Ba2HfPtO6 in Fm-3m, no. 225 was studied in DFT (r2SCAN), where its cell volume per atom equals 14 A^3/atom. Ba2LaNbO6 in C2/m was studied in DFT (LDA), where its cell volume per atom equals 16 A^3/atom. In experiments on it, the volume is 16.10 Å³/atom (diffraction). Within DFT (r2SCAN), HfGe in P63/mmc, no. 194 (initially wurtzite) is found to have a cell volume per atom of 24 A^3/atom. Rb2Sb2SSe3 in P1, no. 1 was studied in DFT (LDA), where its cell volume per atom equals 32 A^3/atom.